Simulation summary

crystal, space group, case, theory, remark, result, experiment
niobium arsenide, I41md, -, PBE, -, minimum optical phonon frequency ω_min at the Γ point (imaginary modes negative) 144.1 1/cm, -
Ga3In2N5, R-3m, -, PBEsol, -, theoretical smallest direct gap 0.776 eV, "Ga3In2N5 (alloy, P63mc): band gap = 2.05 eV (film, optical transmission)"
IPbScSe2, I-4m2, -, LDA, -, CBM effective mass 0.23 m0, -
Li2OSeZn, P4/mmm, "[100] axis strained by +2.4%, remaining dimensions unchanged", PBE, -, minimum optical phonon frequency ω_min at the Γ point (imaginary modes negative) -53.78 1/cm, -
BaO8SrW2, I-4, -, PBEsol, -, hole eff. mass (directional harmonic avg.) 2.598 m0, -
CdMg3S2Se2, Cmm2, "biaxial ε∥ = -0.75%, (001) plane", PBEsol, -, "total energy per atom referenced to zero strain 0.436 meV/atom; average in-plane normal stress (+ tensile, − compressive) -0.344 GPa", -
CsO6W2, Fd-3m, "biaxial ε∥ = -4.5%, (001) plane", PW91, -, mean density of states in a window of roughly ±0.4 eV centred on EF 0.479 states/eV per atom, -
Si2TiZr, P21/m, -, PBEsol, -, mean atomic volume 16.0 Å^3/atom, -
AlGa2N3, P63mc, -, mBJ, -, theoretical energy band gap 3.64 eV, "AlGa2N3 (alloy, P63mc): band gap = 4.09 eV (film, photoluminescence peak)"
AlBi2O6Sc, R3, -, MACE-MPA-0 (machine-learned potential), -, mean atomic volume 14.8 Å^3/atom, -
trirutile cobalt tantalate, -, ferromagnetic (001) planes stacked antiferromagnetically, PBEsol0, -, theoretical energy band gap 4.44 eV, "CoTa2O6 (trirutile, P42/mnm): band gap = 3.22 eV (powder, UV-Vis diffuse reflectance)"
tungsten disulphide, -, "2D form, +3% in-plane biaxial strain", Stillinger-Weber (force field), without LO-TO splitting, highest-frequency Γ mode without LO–TO splitting 487 1/cm, -
GeMoSi7W3, Amm2, -, r2SCAN, -, lattice parameter a 3.225 angstrom; lattice parameter b 6.457 angstrom; lattice parameter c 15.70 angstrom; crystal density 9.312 g/cm3; average nearest-neighbor distance 2.590 angstrom; shortest bond length from Ge to its first coordination sphere 2.620 angstrom, -
alpha-Ga4GeO8, -, "biaxial ε∥ = +1%, (010) plane", PBE+D3, -, hole eff. mass (directional harmonic avg.) 3.104 m0, -
SrCaTi2O6, P4mm, +3.6% biaxial strain in the (001) plane, PBEsol, -, CBM effective mass 0.58 m0, -
CdO4SnZn, Pmma, -, vdW-DF-cx, doubtful, hole eff. mass (directional harmonic avg.) 3.158 m0, -
LaYAl2O6, I-42m, "+1.6% uniaxial strain along [100], other dimensions held", PBEsol, -, hole eff. mass (directional harmonic avg.) 1.047 m0; total energy per atom referenced to zero strain 2.898 meV/atom; uniaxial tensile stress (negative in compression) 5.427 GPa, -
YNi2B2C, I4/mmm, -1.5% biaxial strain in the (110) plane, PBE, -, "mean density of states in a window of roughly ±0.2 eV centred on EF 0.469 states/eV per atom; total energy per atom referenced to zero strain 5.756 meV/atom; average in-plane normal stress (+ tensile, − compressive) -5.737 GPa", -
kieserite-type MgH2SeO5, C2/c, +1.5% uniaxial strain along [010], PET-OMat-S (machine-learned potential), -, total energy per atom referenced to zero strain 0.482 meV/atom; uniaxial tensile stress (negative in compression) 0.887 GPa, -
CaO6PbZr2, P4/mmm, -, SevenNet-l3i5 (machine-learned potential), -, mean atomic volume 14.7 Å^3/atom, -
MgCr4O8, F-43m, -, MACE-MPA-0 (machine-learned potential), -, bulk elastic modulus 108 GPa, -
AuLiMgSn, F-43m, -, vdW-DF-cx, -, mean atomic volume 18.6 Å^3/atom, volume = 16.89 Å³/atom (diffraction)
AgAlLa2, P4/mmm, at a pressure of 6 GPa, PBE, "doubtful: the average over energy may be far from the value at the Fermi level itself, and can even change the other way", mean density of states in a window of roughly ±0.2 eV centred on EF 0.839 states/eV per atom, -
Be5Hf, P6/mmm, -, PBE, -, lattice parameter a 4.530 angstrom; lattice parameter c 3.441 angstrom; crystal density 6.070 g/cm3; average nearest-neighbor distance 2.237 angstrom; shortest bond length from Hf to its first coordination sphere 2.616 angstrom; longest Hf bond length in the first coordination shell 2.844 angstrom, "a = 4.519, c = 3.465 Å (D2d), density = 6.006 g/cm³ (X-ray density)"